| compound | symmetry | system | expt. | functional | calculated band gap [eV] |
|---|---|---|---|---|---|
| Sn3S4Se2 | No. 164 | P-3m1 order with 33% unlike pairs | - | PBE0@PBE | 2.18 |
| HfMoCN | No. 156 | -1.2% biaxial strain in the (0001) plane | - | SCAN | 0.00 |
| Na3PaF8 (sodium octafluoroprotactinate(V)) | No. 139 | +2.4% uniaxial strain along [001] | - | r2SCANh | 6.02 |
| MoSeTe | No. 187 | +1% biaxial strain in the (0001) plane | - | DFT-r2SCAN | 0.52 |
| ordered Ga0.5In0.5N | No. 156 | - | Ga0.5In0.5N (alloy, wurtzite, P63mc): band gap = 1.75 eV (film, 295 K, optical absorption) | HSE06@PBE | 1.23 |
| MoReS3Se | No. 156 | - | - | r2SCAN+rVV10 | 0.00 |
| CoCu | No. 187 | +0.8% uniaxial strain along [11-20] | - | DFT-PBE | 0.00 |
| BaCaHf2O6 | No. 6 | +0.75% uniaxial strain along [010] | - | HSE06@PBE | 5.30 |